Computed values

[HISS] trigonal Os2SrO6 in P-31m: calculated Eg = 0.00 eV
[rVV10] orthorhombic ordered Ta3Te1.5S0.5 in Amm2, -1% axial strain in the [010] direction: atomic volume = 22.3 Å³ per atom
[WC] cubic Cr4VZr in F-43m (remark: doubtful: it includes the strain energy of another functional's geometry): mixing enthalpy with respect to Fd-3m ZrCr2 and Fd-3m VCr2 = 21.5 meV/atom
[LDA] silicon-III, -0.5% equibiaxial strain in (111): atomic volume = 17.6 Å³ per atom [experiment: unstrained Si (Ia-3): volume = 18.26 Å³/atom (diffraction)]
[r²SCAN] Zr10AgAu in C2/m: θD from elastic constants = 232.9 K
[TM] tetragonal NbGeAs in I4mm: formation energy = -0.54 eV/atom
[PET-OMAD-S (machine-learned potential)] tetragonal In4P2BiSb in P-4m2: atomic volume = 30.4 Å³ per atom
[r2SCAN+D3(BJ)-ATM+SOC] orthorhombic CuIrZr in Cmcm: formation energy = -0.64 eV/atom
[rVV10] monoclinic BiCaSbF8 in Cm: minimum optical phonon frequency ω_min at the Γ point (imaginary modes negative) = 60.00 cm^-1
[revTPSS] orthorhombic Al3NPAs in Imm2, -3% equibiaxial strain in (001): energy relative to the unstrained structure = 14.19 meV/atom, mean biaxial stress (tension positive) = -4.368 GPa
[GGA-PBEsol] cubic FeMn3Co4 in Im-3m: magnetic moment = 2.10 μB/atom
[HSE] tetragonal rhenium nitride tetrachloride in I4, under 2 GPa pressure: calculated Eg = 1.74 eV
[GGA-PBEsol] pyrite-type magnesium fluoride: transverse wave speed cT in a polycrystalline solid = 4.168 km s⁻¹, θD from elastic constants = 640.2 K [experiment: MgF2 (rutile type, P42/mnm): Debye temperature = 602 K (derived from elastic constants); MgF2 (rutile, P42/mnm): transverse speed of sound = 4.14 km/s (polycrystal)]
[HSE] tetragonal Fe2YGeSi in I4mm, (001) plane strained biaxially by +1.5%, remaining dimensions unchanged: density of states within about 0.2 eV of the Fermi energy = 0.247 states/eV per atom, electron spin polarization in an energy window around EF = -2.75 %
[GGA-PBEsol] Ba3InO in Pm-3m, +2% biaxial strain in the (001) plane: c-axis resistivity scaling figure of merit (ρ0λ) = 16.51 10⁻¹⁶ Ω m², energy relative to the unstrained structure = 4.281 meV/atom, mean biaxial stress (tension positive) = 1.015 GPa
[GGA-PBEsol] monoclinic SnMg2GeN4 in Pc: hole effective mass mh* harmonically averaged over directions = 0.500 m₀, G_VRH = 71.12 GPa, E_VRH = 182.4 GPa, Γ-point frequency of the computational cell's topmost phonon branch = 715.1 cm^-1, mixing enthalpy with respect to Pna21 MgGeN2 and Pna21 MgSnN2 = 5.132 meV/atom, Poisson's ratio (Voigt–Reuss–Hill average) = 0.282
[GGA-PBEsol] BeHgZn2Te4 in P-4m2: minimum optical phonon frequency ω_min at the Γ point (imaginary modes negative) = 24.37 cm^-1
[r²SCAN] ZrTe in I41md: atomic volume = 24.3 Å³ per atom [experiment: ZrTe (P-6m2): volume = 23.68 Å³/atom (diffraction)]
[PET-OMAD-S+D3(BJ) (machine-learned potential)] 3R-WSe2 in R3m, +0.5% biaxial strain in the (0001) plane: atomic volume = 18.9 Å³ per atom [experiment: unstrained WSe2 (P63/mmc): volume = 20.15 Å³/atom (diffraction)]
[HSE] cubic IrNbGe in F-43m, at the lattice parameters of NbIrSn: calculated minimum vertical band gap = 1.978 eV
[PBEsol+DMFT] tetragonal AlPd2 in I4/mmm: largest long-lived d-shell local moment in the paramagnetic state = 0.015 μ_B, highest instantaneous on-site magnetic moment of the d electrons = 0.665 μ_B, mass enhancement m*/m = 1.018
[HSE] orthorhombic SnGaZn2Au4La2 in C222: density of states within about 0.2 eV of the Fermi energy = 0.449 states/eV per atom
[r²SCAN] tetragonal AlZnBO4 in I-4, under 12 GPa pressure (remark: without LO-TO splitting): highest-frequency Γ mode without LO–TO splitting = 994 cm^-1
[GGA-PBEsol] Er3Sb2Te in P-3m1, on the lattice of Y3Sb2Te: mean nearest-neighbor separation = 3.040 angstrom, average distance from the Er site to its 6 nearest neighbors = 3.056 angstrom